## O6RuSr2Zr (P4/mcc, no. 124)
PBE results
total magnetic moment per atom: 0.20 μ_B/atom

## Be4O7Te (F-43m, no. 216), at 3 GPa
PBEsol results
lattice constant a: 7.566 Å
density: 4.226 g/cm^3
avg. NN distance r_NN: 1.646 Å
shortest Te–neighbor distance in the first coordination shell: 1.924 Å
distance from tellurium to the furthest atom in its first coordination sphere: 1.924 Å
volume change: -1.500 %
experimental value: Be4O7Te (cubic, F-43m) at ambient pressure: a = 7.577 Å (neutron powder diffraction), density = 4.2 g/cm³ (powder, measured density)

## BST50 (I4mm, no. 107)
GLLB-SC results
effective mass of electrons: 0.78 m0

## ordered Si0.5Sn0.5 (P6_3mc, no. 186), -0.5% biaxial strain in the (0001) plane
PBE results
remark: doubtful
strain perpendicular to the (0001) plane: 0.174 %

## AuCa2N (Fm-3m, no. 225)
LAK results
lowest zone-center optical phonon frequency (negative if imaginary): -148.9 cm⁻¹

## ordered Ge0.5Si0.5O2 (C2, no. 5)
LDA results
cell volume per atom: 14.9 Å³ per atom

## barium disulfide (Cmce, no. 64)
r2SCAN+D3(BJ) results
cell volume per atom: 30.1 Å³ per atom
experimental value: BaS2 (C2/c): volume = 29.04 Å³/atom (diffraction)

## Re3B (Cmcm), -0.8% uniaxial strain along [100]
PBE results
average DOS within approximately ±0.2 eV of the Fermi level: 0.561 states/eV per atom
uniaxial normal stress (compression negative): -3.494 GPa

## MnTe (Fm-3m)
HSE06 results
remark: not the ground state
total magnetic moment per atom: 2.48 μ_B/atom

## AuCuSn2 (P-3m1, no. 164), -4.5% uniaxial strain along [1-100]
PBE results
remark: doubtful
E_strained − E_unstrained: 6.655 meV/atom

## RbLaAl2As2 (Pm)
PBEsol results
remark: doubtful: it includes the strain energy of another functional's geometry
formation energy per atom: -0.44 eV per atom

## S10Sn4Ta (P-3m1, no. 164), +1.6% uniaxial strain along [1-100], other dimensions held
rVV10 results
avg. NN distance r_NN: 2.597 Å
shortest S–neighbor distance in the first coordination shell: 2.555 Å
distance from sulfur to the furthest atom in its first coordination sphere: 2.629 Å

## O4TiV (Cmmm, no. 65)
AM05 results
average DOS within approximately ±0.2 eV of the Fermi level: 0.489 states/eV per atom
spin polarization ratio near the Fermi energy: 97.77 %
largest atomic spin magnetic moment: 0.936 μB

## Ge2Si (I-4m2, no. 119)
PBEsol results
calculated E_g (direct): 0.439 eV

## Sc4Fe2InAl (Pmmm), +1.2% biaxial strain in the (010) plane
MACE-MPA-0 (machine-learned potential) results
cell volume per atom: 18.4 Å³ per atom

## IrO4Pt (P-3m1, no. 164), +1.6% biaxial strain in the (0001) plane
PBE+D3(BJ) results
lattice constant a: 3.195 Å
unit-cell edge length c: 8.212 Å
density: 10.32 g/cm^3
avg. NN distance r_NN: 2.047 Å
shortest O–neighbor distance in the first coordination shell: 2.037 Å
distance from oxygen to the furthest atom in its first coordination sphere: 2.056 Å

## tin(IV) selenide, 2D slab
LDA results
direction-averaged hole mass m_h (harmonic mean): 0.332 m0

## K3CrF7 (P4/mbm), +3% uniaxial strain along [100]
revPBE results
total magnetic moment per atom: 0.18 μ_B/atom

## Hf4WSi5 (R-3m)
PBEsol results
cell volume per atom: 17.9 Å³ per atom

## Li2NbOsS6 (R-3, no. 148), at 2 GPa
SevenNet-l3i5 (machine-learned potential) results
cell volume per atom: 17.4 Å³ per atom

## AlCNbSi (R3m, no. 160)
PBE results
formation energy per atom: -0.22 eV per atom

## SeSiSr3 (P3m1, no. 156), at 2 GPa
PBE results
volume change: -8.520 %

## BiClCuP (Pmn2_1, no. 31)
PW91 results
G_H: 10.65 GPa
modulus of elasticity (Hill average): 28.36 GPa
ν_VRH: 0.331
polycrystalline longitudinal sound velocity: 2.698 km/s
shear sound speed (polycrystalline): 1.356 km/s

## BaMg2P2 (P-3m1, no. 164)
RPBE results
calculated E_g (direct): 1.852 eV